{"compound": "Be2SiGeAs2P2", "space_group": "P1", "method": "SevenNet-0 (machine-learned potential)", "volume [A^3/atom]": 18}
{"compound": "SnSi2O6", "space_group": "C2, monoclinic", "method": "PBE+D3", "volume [A^3/atom]": 14}
{"compound": "Ta3Nb4VC6N2", "space_group": "Cm", "method": "MACE-MPA-0 (machine-learned potential)", "volume [A^3/atom]": 11}
{"compound": "Fe2CoPd", "space_group": "P4/mmm, tetragonal", "method": "PET-OMat-S (machine-learned potential)", "volume [A^3/atom]": 13}
{"compound": "Y2InAlO6", "space_group": "R3", "method": "r²SCAN", "volume [A^3/atom]": 12}
{"compound": "CdInGaS4", "space_group": "Ama2, orthorhombic", "method": "PET-MAD-S 1.6 (machine-learned potential)", "volume [A^3/atom]": 25, "lab value": "CdInGaS4 (P3m1): volume 24.13 Å³/atom (diffraction)"}
{"compound": "B35 iron germanide", "method": "PBEsol", "volume [A^3/atom]": 14, "lab value": "FeGe (P213): volume 12.89 Å³/atom (diffraction)"}
{"compound": "GaAl2P2As", "space_group": "Imm2, orthorhombic", "method": "PBEsol", "volume [A^3/atom]": 21}